## Ti3Sn (Cmcm), +2% biaxial strain in the (010) plane
PBE results
N(E) within ~0.2 eV of E_F: 1.093 states/eV per atom
strain energy: 6.099 meV per atom
mean biaxial stress (tension positive): 1.468 GPa

## BiAlO3 (P4mm)
HSE06@PBE results
calculated minimum direct energy gap: 3.526 eV

## stannite-type Cu2ZnSnSe4
PBE results
atomic volume: 24.0 A^3/atom
observed: volume = 22.93 Å³/atom (diffraction)

## InGaSbAs (R3m)
PET-OMat-S (machine-learned potential) results
atomic volume: 30.2 A^3/atom

## α-LiAlO2 (R-3m), (0001) plane strained biaxially by +1.5%, remaining dimensions unchanged
PBE results
directionally averaged hole effective mass (harmonic mean): 1.779 m0

## ordered Zr0.5Ti0.5O2 (P-4m2), under 2 GPa pressure
GW (G0W0 from LDA) results
calculated minimum direct energy gap: 3.937 eV
observed: Zr0.5Ti0.5O2 (alloy, Pbcn) at ambient pressure: band gap = 3.65 eV (diffuse reflectance at room temperature)

## PbSiGe2 (R3m), with the lattice vectors of SnSiGe2
PBE results
average nearest-neighbor distance: 2.470 angstrom
average of the 4 shortest interatomic distances from the Pb site: 2.663 angstrom

## RbNaSe (F-43m)
MACE-MPA-0 (machine-learned potential) results
lowest zone-center optical phonon frequency (negative if imaginary): 95.50 cm-1

## LuGaPAs (Pmm2), biaxial ε_∥ = -0.8%, (010) plane
PBEsol results
longest center-to-vertex distance in the Lu coordination polyhedron: 2.683 angstrom
strain perpendicular to the (010) plane: 0.749 %

## Mn6IrNiN2 (P4/mmm), under 10 GPa pressure
LDA results
lattice parameter along the a axis: 3.623 angstrom
c-axis lattice parameter: 7.234 angstrom
D_calc: 10.64 g/cm³
average nearest-neighbor distance: 1.955 angstrom
shortest Ni–neighbor distance in the first coordination shell: 2.560 angstrom
longest center-to-vertex distance in the Ni coordination polyhedron: 2.562 angstrom

## A15 Ta3Ge
PET-OMat-S (machine-learned potential) results
atomic volume: 17.4 A^3/atom

## 3C-SiC (F-43m)
rev-vdW-DF2 results
remark: doubtful: it includes the strain energy of another functional's geometry
E − E(R3m): -0.04 meV per atom

## alpha-NiMoO4 (C2/m)
r2SCAN results
magnetization M: 0.33 μB per atom

## Sc2AlGa3N6 (P2/m)
r2SCAN results
average of the 6 shortest interatomic distances from the Ga site: 2.150 angstrom

## Pb4Nb2O9 (P-3m1)
PBE results
m_e*: 0.67 m0

## ordered ZnS0.5Se0.5 (Cm), (100) plane strained biaxially by +1%, remaining dimensions unchanged
LDA results
calculated minimum direct energy gap: 1.404 eV

## Sn2AlTaO6 (P4/mmm)
PBEsol results
directionally averaged hole effective mass (harmonic mean): 0.336 m0

## ordered Zr0.5Ti0.5Ge (Pmmn)
optB88-vdW results
atomic volume: 18.3 A^3/atom

## Cd2Cu3S3Se2 (R3m)
MACE-MPA-0 (machine-learned potential) results
E_form: -0.31 eV per atom

## CsRbFCl (P4mm)
SevenNet-l3i5 (machine-learned potential) results
E_form: -2.29 eV per atom

## NaCuCl2 (P3m1)
PBE results
calculated minimum direct energy gap: 0.996 eV

## GaBiTe4 (P2/m)
PBE+D3(BJ) results
N(E) within ~0.4 eV of E_F: 0.459 states/eV per atom

## Li4Mg2SiSn (Cmm2), +2% uniaxial strain parallel to [001]
r2SCAN results
remark: doubtful: the gap is so narrow that the bands may be crossed or inverted
calculated minimum direct energy gap: 0.140 eV

## Ru2CoCu (Pmmm)
PBEsol results
remark: doubtful
N(E) within ~0.2 eV of E_F: 1.367 states/eV per atom
⟨v_F⟩: 2.978 10⁵ m/s